Computed values

nickel aluminum arsenide NiAlAs [F-43m, No. 216]; r2SCAN meta-GGA; volume: 14.8 Å³ per atom
Sc-Cu-Al compound Sc₂Cu₃Al [P6₃/mmc, No. 194]; r2SCAN meta-GGA; volume: 15.4 Å³ per atom
cesium lanthanum uranium selenide Cs₄LaU₃Se₈ [R-3m, No. 166]; r²SCAN+rVV10; volume: 34.5 Å³ per atom
strontium zinc iridium oxide Sr₂ZnIrO₆ [P-1, No. 2]; r2SCAN meta-GGA; volume: 12.3 Å³ per atom
CeNH [F-43m, No. 216]; r2SCAN meta-GGA; volume: 13.3 Å³ per atom
rubidium lithium plutonium bromide RbLiPuBr₅ [C2/c, No. 15]; r²SCAN+U; volume: 37.1 Å³ per atom
W-Mo-Al compound WMo₂Al [P4₂/mmc, No. 131]; r2SCAN meta-GGA; volume: 15.2 Å³ per atom
C₈H₈Cl₄N₄Pt [Cmce, No. 64]; r²SCAN+rVV10; volume: 12.1 Å³ per atom
rubidium americium telluride RbAmTe₂ [P6₃/mmc, No. 194]; r²SCAN+rVV10; volume: 38.6 Å³ per atom
sodium lithium lead oxide Na₂Li₂PbO₄ [C2/m, No. 12]; r2SCAN meta-GGA; volume: 12.6 Å³ per atom
ScSn [I41/amd]; r2SCAN meta-GGA; volume: 22.7 Å³ per atom
LaY2Bi2 [P4/mbm]; r²SCAN+rVV10; volume: 30.9 Å³ per atom
Ba4Zn3Al [Pmm2]; r2SCAN meta-GGA; volume: 35.3 Å³ per atom
La-Zn compound La₅Zn₃ [P4/mmm, No. 123]; r2SCAN meta-GGA; volume: 29.3 Å³ per atom
RbTl2SeF [P21/m]; r²SCAN+rVV10; volume: 29.3 Å³ per atom
Zr-Ni compound ZrNi₄ [C2/m, No. 12]; r2SCAN meta-GGA; volume: 12.5 Å³ per atom
ScHf3Ir4 [Pmmm]; r2SCAN meta-GGA; volume: 17.1 Å³ per atom
Y-Ag-Zn-Ga compound Y₂AgZn₄Ga₃ [P-4m2, No. 115]; r2SCAN meta-GGA; volume: 18.3 Å³ per atom
DyHCl₂ [P6₃/mmc, No. 194]; r²SCAN+rVV10; volume: 19.3 Å³ per atom
Y2Cu2Ag [P4/mbm]; r2SCAN meta-GGA; volume: 20.3 Å³ per atom
Y₂MoSiO₈ [I-4, No. 82]; r2SCAN meta-GGA; volume: 11.6 Å³ per atom
SrCu₂GeS₄ [Pmn2₁, No. 31]; r2SCAN meta-GGA; volume: 21.2 Å³ per atom [experiment: SrCu2GeS4 (P32): volume = 20.81 Å³/atom (diffraction)]
sodium nickel selenide Na₂Ni₃Se₄ [Fmmm, No. 69]; r2SCAN meta-GGA; volume: 20.4 Å³ per atom
Mn₂OCl₂ [Fddd, No. 70]; r²SCAN+U; volume: 18.3 Å³ per atom